DFT results

hexagonal MoSeTe (P-6m2), +2% biaxial strain in the (0001) plane by PBE0@PBE -> calculated electronic band gap 1.45 eV
BiMnSbTe4, ultrathin sheet, +1.2% biaxial strain in its plane by HSE -> calculated electronic band gap 1.05 eV
Ge3Si5 (Cmm2), -0.8% uniaxial strain along [010] by PBE0@PBE -> calculated electronic band gap 1.45 eV
rock salt calcium telluride (Fm-3m), at 0.5 GPa by GW (G0W0 from PBE) -> calculated electronic band gap 2.90 eV [experimental value: CaTe (Fm-3m) at ambient pressure: optical gap 4.1 eV]
rhombohedral BaSrTi2O6 (BST50) (R3m), +1.5% biaxial strain in the (0001) plane by PBE0 -> calculated electronic band gap 4.38 eV [experimental value: Ba0.5Sr0.5TiO3 (alloy, Pm-3m): optical gap 3.05 eV (film, spin-coated at 5500 rpm on Si, annealed at 850 C, Tauc plot from reflectance)]
TiTa2NbO8 (Cmmm) by optB88-vdW -> calculated electronic band gap 0.00 eV
orthorhombic MnPtNi2 intermetallic (Pmm2), -2.4% biaxial strain in the (010) plane by PW91 -> calculated electronic band gap 0.00 eV
rhombohedral ZnBi2PbO6 (zinc bismuth lead oxide) (R3) by GGA-PBE -> calculated electronic band gap 1.54 eV
Ti2SiGe (Pmmm), -1% biaxial strain in the (001) plane by GGA-PBE -> calculated electronic band gap 0.00 eV
monoclinic O4SeV (P21/c), spins alternating (010) planes by GGA-PBEsol -> calculated electronic band gap 0.49 eV
hexagonal Ba2CsI2P (P-6m2), on the lattice of CsBa2PBr2 by PBE0 -> calculated electronic band gap 2.37 eV
beta-silicon nitride, at 15 GPa by HSE06@PBE -> calculated electronic band gap 5.99 eV [experimental value: Si3N4 (amorphous) at ambient pressure: band gap 5.0 eV (approximate value)]
trigonal AlHfN2YZr3 (P3m1), at 10 GPa by optB88-vdW -> calculated electronic band gap 0.00 eV
orthorhombic Hf2ZrO6 (hafnium zirconium oxide) (Immm) by HSE06@PBE -> calculated electronic band gap 5.49 eV
VSi (Amm2) by PBE+D2 -> calculated electronic band gap 0.00 eV
HfZr2TiO8 (I-42m) by GGA-PBE -> calculated electronic band gap 3.50 eV
trigonal CrLaO6Te (P-31c) by HSE -> calculated electronic band gap 4.16 eV
AlB2-type hafnium diboride (P6/mmm), -0.8% uniaxial strain along [0001] by GGA-PBEsol -> calculated electronic band gap 0.00 eV [experimental value: unstrained HfB2 (P6/mmm): band gap 0 eV (a metal, no gap)]
orthorhombic Pb2ScTaS6 (lead scandium tantalum sulfide) (Pmna) by r²SCAN -> calculated electronic band gap 0.24 eV
wurtzite MgO (P63mc) by GGA-PBE -> calculated electronic band gap 3.50 eV [experimental value: MgO (magnesia, Fm-3m): band gap 7.8 eV]
tetragonal ZnTa2O6 (zinc tantalate) (P42/mnm) by GGA-PBEsol -> calculated electronic band gap 2.72 eV [experimental value: ZnTa2O6 (Pbcn): band gap 4.36 eV]
LiTl3Ga3Bi (P4mm), +1.2% shear strain between [110] and [001] by GGA-PBEsol -> calculated electronic band gap 0.00 eV
body-centered tetragonal tin (I4/mmm), -3.6% uniaxial strain along [100] by WC+SOC -> calculated electronic band gap 0.00 eV [experimental value: unstrained Sn (α, Fd-3m): band gap 0.0 eV (0 K)]
orthorhombic WMo2ReS8 (tungsten molybdenum rhenium sulfide) (Imm2), +0.8% biaxial strain in the (010) plane by rev-vdW-DF2 -> calculated electronic band gap 0.00 eV